FeB-type HfSi, -2% biaxial strain in the (001) plane; PBE; atomic volume: 16.6 Å³ per atom [experimental value: unstrained HfSi (Pnma): volume 16.97 Å³/atom (diffraction)]